With PET-OMat-S (machine-learned potential), we obtain for Ti3Co3Ge2Si (No. 174) a formation energy of -0.66 eV/atom.
With LAK, we obtain for GaAlO3 (No. 146) ((0001) plane strained biaxially by +2%) a theoretical band gap of 4.50 eV. As measured, GaAlO3 (alloy, R-3c) has a band gap of 6.45 eV (film, XPS energy-loss onset).
With DFT-PBE, we obtain for Na2Sn2O5 (No. 123) a volume of 14.2 Å³/atom.
With DFT (r2SCAN), we obtain for MnFe2Nb2O8 (No. 15) a net magnetic moment of 0.00 μB/atom.
With PBE+U, we obtain for CsTl2FeF6 (No. 225) a formation energy of -2.45 eV/atom.
Calculations on SrSnF4 (No. 166) with DFT-PBEsol yield a volume of 16.1 Å³/atom.
Calculations on ScInN2 (No. 166) (ε = +3% along [0001], all other strain components zero) with DFT-PBE yield a mean distance to the nearest neighbour of 2.307 Å, a shortest distance from In to its first shell of neighbours of 2.372 Å and a longest distance from In to its first shell of neighbours of 2.372 Å.
Calculations on CuZnO2 (No. 166) (at 12 gigapascals) with DFT-PBEsol yield a lattice constant a of 2.942 Å, a lattice constant c of 14.36 Å, a density of 7.449 g/cm³ and a mean distance to the nearest neighbour of 2.077 Å.
With MS2, we obtain for Fe3Ga (No. 225) (using the Fe3Si cell parameters) a theoretical band gap of 0.00 eV.
With DFT (LDA), we obtain for a two-dimensional crystal of tantalum(IV) selenide (TaSe2) a formation energy of -0.78 eV/atom.
Calculations on CuGa2Al3O8 (No. 8) ([001]–[010] shear strain: +3.38%) with DFT-PBEsol yield a mean distance to the nearest neighbour of 1.827 Å, a shortest distance from Ga to its first shell of neighbours of 1.801 Å and a longest distance from Ga to its first shell of neighbours of 1.890 Å.
Calculations on InAlPSb (No. 25) with DFT-PBE yield a volume of 28.0 Å³/atom.